Within GGA-PBEsol, ordered Sn<sub>0.5</sub>Ge<sub>0.25</sub>Si<sub>0.25</sub> [Pm, #6] (uniaxial strain ε = -1% along [001]) is found to have a cell volume per atom of 27.9 Å³ per atom. Within r²SCAN, Ni2HfTiO6 [R3] (-1.6% biaxial strain in the (0001) plane) is found to have a cell volume per atom of 10.4 Å³ per atom. ZrGeSi [C2/c, #15] was studied in GGA-PBEsol, where its cell volume per atom equals 16.9 Å³ per atom. cubic cesium tin bromide [Pm-3m, #221] was studied in r2SCAN+D3(BJ), where its cell volume per atom equals 39.0 Å³ per atom. Within PW91, In3Ga5N8 [Pm] (+1% biaxial strain in the (001) plane) is found to have a cell volume per atom of 13.6 Å³ per atom. When unstrained SiO2 (P3221) is measured, the volume is 12.56 Å³/atom (298 K, diffraction). Within non-SCC DFTB (tight binding), alpha-quartz silica (under biaxial strain of -1.5% in the (0001) plane) is found to have a cell volume per atom of 11.9 Å³ per atom. Within PET-MAD-S 1.6+D3(BJ) (machine-learned potential), InGa5P5As [P3m1] is found to have a cell volume per atom of 21.2 Å³ per atom. When CdO (Fm-3m) is measured, the volume is 12.95 Å³/atom (diffraction). cadmium oxide [P4<sub>2</sub>/mnm, #136] was studied in vdW-DF, where its cell volume per atom equals 18.5 Å³ per atom. Within r²SCAN, Sc<sub>3</sub>Ga<sub>2</sub>AlN<sub>6</sub> [Cm, #8] (at a pressure of 12 GPa) is found to have a cell volume per atom of 11.5 Å³ per atom. Measurements on GaPO4 (P3121) find a volume of 12.60 Å³/atom (173 K, diffraction). gallium phosphate [I-4, #82] was studied in MACE-MPA-0 (machine-learned potential), where its cell volume per atom equals 16.0 Å³ per atom. LaIrP [I41md] (-1.5% biaxial strain in the (110) plane) was studied in PET-OMAD-S (machine-learned potential), where its cell volume per atom equals 20.1 Å³ per atom. Li<sub>2</sub>BiNbO<sub>6</sub> [R-3, #148] was studied in PET-OMAD-S (machine-learned potential), where its cell volume per atom equals 11.2 Å³ per atom.